First-principles data

- L12 NbRu₃: CHGNet 0.3.0 (machine-learned potential) Hill shear modulus 17.32 GPa, Young's modulus (Voigt–Reuss–Hill average) 50.72 GPa, second-order elastic constant C11 240.6 GPa, second-order elastic constant C12 236.4 GPa, second-order elastic constant C44 48.29 GPa, Poisson's ratio (Voigt–Reuss–Hill average) 0.465
- MoOs₂Al (space group #225): r2SCAN+rVV10 atomic volume 14.2 Å³/atom
- CuBeAs (space group #194): revPBE atomic volume 14.8 Å³/atom
- GeTe (space group #62): rVV10 Hill shear modulus 22.51 GPa, Young's modulus (Voigt–Reuss–Hill average) 53.12 GPa, Poisson's ratio (Voigt–Reuss–Hill average) 0.180; vs lab value: GeTe (R3m): shear modulus 20 GPa (resonant ultrasound spectroscopy at room temperature), Young's modulus 50.9 GPa (resonant ultrasound spectroscopy at room temperature); GeTe (rhombohedral, R3m): Poisson's ratio 0.25 (ceramic, 300 K, derived from ultrasonic sound velocities)